With HSE, we obtain for InAl3SbAs3 (P3m1) (on the lattice of GaAl3SbAs3) a theoretical VBM–CBM gap of 1.2 eV. Calculations on Ca4SbAs (P4/mmm) with HSE yield a formation enthalpy of -0.9 eV/atom. Calculations on Hf2WSSe5 (#156) with EV93 yield a theoretical VBM–CBM gap of 0.0 eV. With PET-OMAD-S (machine-learned potential), we obtain for Nb2VB4 (#71) (remark: without LO-TO splitting) a top zone-centre optical mode of 904 cm-1. Calculations on ScNbS4 (#12) with GGA-PBEsol yield a lowest optical phonon frequency at Γ (imaginary shown as negative) of -96.51 cm-1. Calculations on KBiTeSe (R3m) with HSE yield a theoretical VBM–CBM gap of 1.7 eV. Calculations on Zr2ReRh (#123) with GGA-PBEsol yield a formation enthalpy of -0.6 eV/atom. Calculations on NiAu2Zn (Pmmm) with HSE yield an average volume per atom of 15 Å3/atom. With r²SCAN+D3(BJ)-ATM+SOC, we obtain for Hf2ZrS6 (#8) (-1% [100] uniaxial strain) a strain energy of 0.688 meV per atom and a uniaxial stress σ (positive in tension) of -0.985 GPa. Calculations on SbSAt (P21/m) with GGA-PBEsol yield a Debye temperature ΘD from the average sound velocity of 95.02 K. Experiment gives CeCuOS (P4/nmm) a volume of 16.06 Å³/atom (diffraction). Calculations on CeCuOS (#129) with GGA-PBEsol yield an average volume per atom of 15 Å3/atom. With AM05, we obtain for LuScSi2O7 (C2) (remark: doubtful: it includes the strain energy of another functional's geometry) a formation enthalpy of -3.3 eV/atom. In experiments on AgAlO2 (orthorhombic β, Pna21), the band gap is 2.95 eV. With r²SCAN, we obtain for AgAlO2 (P63/mmc) a theoretical VBM–CBM gap of 1.9 eV. Calculations on Rb5TlC2O6F2 (#6) with HSE yield a theoretical VBM–CBM gap of 5.2 eV. Calculations on TaPt (#63) with GGA-PBEsol yield a N(E) within ~0.2 eV of EF of 0.896 states/eV per atom and a Fermi velocity averaged over the Fermi surface of 3.579 10⁵ m/s. In the lab, unstrained CoSi2 (fluorite, Fm-3m) shows a resistivity of 15 μΩ cm (298 K, approximate). With GGA-PBEsol, we obtain for fluorite-type CoSi2 (Fm-3m) (-3% uniaxial strain along [111]) a room-temperature resistivity of 9 uOhm cm. Calculations on RbTlS (R3m) with PET-OMAD-S (machine-learned potential) yield a formation enthalpy of -0.7 eV/atom. Calculations on ScAgTe2 (#164) with LDA yield an average volume per atom of 24 Å3/atom. With r²SCAN, we obtain for CoNi2In2 (P3m1) (remark: doubtful) a second-order elastic constant C44 of 50.81 GPa, a VRH Poisson's ratio of 0.392, an isotropic aggregate VP of 4.207 km s⁻¹, a transverse acoustic velocity vT in polycrystalline form of 1.772 km s⁻¹ and a Debye temperature ΘD from the average sound velocity of 237.9 K. With vdW-DF3-opt1, we obtain for Ir4SeS3F4 (#160) a harmonic average of the effective mass of holes over crystal directions of 0.940 m_0 and an enthalpy of mixing ΔH_mix from the R3m end members IrSF and IrSeF of -0.245 meV per atom. Calculations on Zn4SeS3F4 (#1) with GGA-PBEsol yield a low-frequency dielectric constant of 6. With r²SCAN, we obtain for SrAs2SeS3 (#1) a formation enthalpy of -0.8 eV/atom. With r²SCAN+D3(BJ)-ATM, we obtain for In2GaAl2Sb5 (#160) (remark: doubtful: the gap is so narrow that the bands may be inverted) a harmonic average of the effective mass of holes over crystal directions of 0.089 m_0. With HSE12, we obtain for B2 RhAl (#221) (remark: without LO-TO splitting) a top zone-centre optical mode of 286 cm-1. Calculations on Ti2VNi (#123) with HISS yield a theoretical VBM–CBM gap of 0.0 eV. With rev-vdW-DF2, we obtain for CdAl2Se4 (#111) (remark: doubtful: it includes the strain energy of another functional's geometry) a formation enthalpy of -0.8 eV/atom. Calculations on LiAg3I4 (#121) (biaxially strained by +1% in the (001) plane) with HSE yield a theoretical direct band gap of 3.058 eV. In experiments on Cu2GeSe3 (Cc), the volume is 21.48 Å³/atom (293 K, diffraction). With HISS, we obtain for Cu2GeSe3 (#9) an average volume per atom of 22 Å3/atom. Calculations on Al2NP (#31) with GGA-PBEsol yield a K0 of 119 GPa. When AlN (F-43m) is measured, the smallest direct gap is 5.93 eV (film, spectroscopic ellipsometry). With r²SCAN0, we obtain for AlN (#160) (under an applied pressure of 2.5 GPa) a theoretical direct band gap of 6.866 eV. Calculations on Cs4Ca2Te3S (#8) (shear strain of +4.5% between the [001] and [010] directions) with r²SCAN yield a lowest optical phonon frequency at Γ (imaginary shown as negative) of 24.51 cm-1, an average high-frequency dielectric constant of 3.577 and a mean long-wavelength refractive index of 1.891. Calculations on Ti2GeC MAX phase (#194) with r²SCAN yield an average volume per atom of 13 Å3/atom.